Calculations on Ni3P [I-4] with RPBE yield a B0 of 186 GPa. As measured, it has a bulk modulus of 195 GPa (schreibersite, 298 K, isothermal, third-order Birch-Murnaghan fit, powder and single-crystal data, synchrotron XRD compression).

Calculations on ferroelectric NaNO2 with BEEF-vdW, Reuss's bound, as under hydrostatic pressure yield a B0 of 26 GPa. As measured, it has a bulk modulus of 21.9 GPa (single crystal, diamond-anvil single-crystal XRD).

Calculations on InVO4-III with vdW-DF3-opt2 yield a B0 of 80 GPa. Experimentally, InVO4 (Cmcm) has a bulk modulus of 69 GPa (powder, synchrotron X-ray diffraction in a diamond-anvil cell).

With RPA, we obtain for chalcopyrite CdGeAs2 (at the r2SCAN+rVV10 geometry) a B0 of 66 GPa. As measured, CdGeAs2 (I-42d) has a bulk modulus of 70 GPa.

Calculations on brownmillerite Ca2Fe2O5 with BLYP yield a B0 of 113 GPa.

Calculations on rhombohedral BiFeO3 with PBE0, Reuss's bound, as under hydrostatic pressure yield a B0 of 91 GPa. Experiment gives it a bulk modulus of 100 GPa (powder, synchrotron XRD in a diamond anvil cell at room temperature).

Calculations on Mn5Si3O12 [Ia-3d] with DFT-PBE yield a B0 of 132 GPa. Experimentally, Mn5Si3O12 (Ia-3d) has a bulk modulus of 151.6 GPa (garnet, single crystal, K0' = 6.4, high-pressure X-ray diffraction).

With rVV10, we obtain for spessartine (Mn3Al2Si3O12) a B0 of 162 GPa. As measured, Mn3Al2Si3O12 (Ia-3d) has a bulk modulus of 171.8 GPa (garnet, 298 K, adiabatic, Hill average from single-crystal constants, resonance).